DFT results

With PET-OMat (a learned potential that was trained on PBE), at its own relaxed structure and not DFT's, we obtain for Lu$_{5}$Si$_{3}$ in No. 193 a volume of 22.6 Å³ per atom. Experiment gives it a volume of 22.35 Å³/atom (diffraction).
With SCAN, we obtain for Heusler Ru$_{2}$VSi a volume of 12.7 Å³ per atom.
With rev-vdW-DF2, we obtain for kagome Fe$_{3}$Sn$_{2}$ a volume of 15.9 Å³ per atom.
With HSE06+D3, we obtain for lanthanum tritelluride (LaTe$_{3}$) in No. 63 a volume of 30.0 Å³ per atom.